DFT results

Cd2GeAs4 (Pnma, no. 62); r2SCAN+rVV10 with independent particles and HSE06's gap; spread in the absorption edge across light polarizations 0.30 eV; independent-particle electronic dielectric constant 13.22; maximum theoretical power conversion efficiency (PCE) of a solar absorber layer 500 nm thick 19.8 %; linear absorption coefficient at a wavelength of 589 nm 16.46 per μm
GeNbCl5F3 (P-1); DD-r2SCANH with spin-orbit coupling; bandgap difference (lowest direct − fundamental, DD-r2SCANH) 0.06 eV
InPdZrLi (F-43m, no. 216); DFT (r2SCAN); theoretical energy band gap 0.69 eV
HfTeS (P2/m), temperature: 600, doping: 20; r2SCAN with spin-orbit coupling; conductivity effective mass at an electron concentration of 10²⁰ cm⁻³ and 600 K 0.82 m_0; hole conductivity effective mass m*c (p = 10²⁰ cm⁻³, T = 600 K) 0.36 m_0
CdSiN2 (I-42d, no. 122); r2SCAN+rVV10; density 5.99 g/cm³; energy relative to competing phases 5 meV atom⁻¹; energy of cohesion 4.72 eV/atom
FeTaB3 (Cmcm, no. 63); DFT (r2SCAN); density 10.22 g/cm³; energy relative to competing phases 37 meV atom⁻¹; energy of cohesion 6.77 eV/atom; DOS at the Fermi level 0.29 per eV per atom
Zr12CrAlN16 (P4/mmm, no. 123); DFT (r2SCAN); energy width ΔE of the transparent range above the lowest plasmon resonance 0.00 eV; width of the spectral range with hyperbolic behavior 0.00 eV; chroma √(a*² + b*²) 17; perceptual lightness L* 40; CIE a* 13; CIE 1976 colour parameter b* -12
V4SrK2O12 (P4/nbm, no. 125); DFT (r2SCAN); volume per atom 16.7 A^3/atom; vs measured: volume 16.75 Å³/atom (diffraction)
orthorhombic distrontium silicide (Pnma, no. 62); DFT (r2SCAN); bulk elastic modulus 31 GPa
HgCd3Sb3As2P3 (P1), (010) surface; DFT (r2SCAN); γ_surf 0.49 J/m²
BeLi2SiS4 (P-42c, no. 112); hybrid DFT (HSE06); net magnetic moment μ 0.00 μB/atom
NbTiO4 (1 1 1) surface (P21212, no. 18); DFT (r2SCAN); γ_surf 1.06 J/m²
Mo2Ti (10-10) surface (P-3m1, no. 164); r2SCAN+rVV10; γ_surf 3.18 J/m²
Pt2NiFe (P4/mmm, no. 123); DFT (r2SCAN); net magnetic moment μ 1.21 μB/atom
Ti2InC (P63/mmc), spin-orbit: if heavy; DFT (r2SCAN); 300 K resistivity of 8-nm-wide square nanowires from r2SCAN, corrected for spin-orbit interaction where applicable 18.1 micro-ohm cm
Au2Ag3Sb (P-62m, no. 189); r2SCAN+rVV10; bulk elastic modulus 112 GPa
In2Se3 (R-3m); HSE06+D3; volume per atom 24.1 A^3/atom; vs measured: volume 27.85 Å³/atom (diffraction)
VNiTeBr2 (P-3m1, no. 164); DFT (r2SCAN) (remark: the magnetic order is undecided); net magnetic moment μ 0.00 μB/atom
Rb3HgO5P (Cm, no. 8); DFT (r2SCAN); static εr 5.4
BiSr4O3 (R-3m, no. 166); r2SCAN+rVV10; density 6.04 g/cm³; energy relative to competing phases 145 meV atom⁻¹; energy of cohesion 4.75 eV/atom; DOS at the Fermi level 0.16 per eV per atom
ZnAl2SnSb4 (I-42m), temperature: 300; DFT (r2SCAN); c-axis κ_lat at room temperature from first-principles Boltzmann transport (r²SCAN) 19.21 W/mK
ScZnCsS3 (Pnma, no. 62); hybrid DFT (HSE06); theoretical energy band gap 3.25 eV
InGeSe (R-3m, no. 166); hybrid DFT (HSE06); theoretical energy band gap 0.75 eV
PON (I212121); DFT (r2SCAN); formation energy per atom -1.28 eV/atom; vs measured: PON (alloy, I-42d): formation enthalpy -1.284 eV/atom (298 K, high-temperature solution calorimetry in sodium molybdate melt)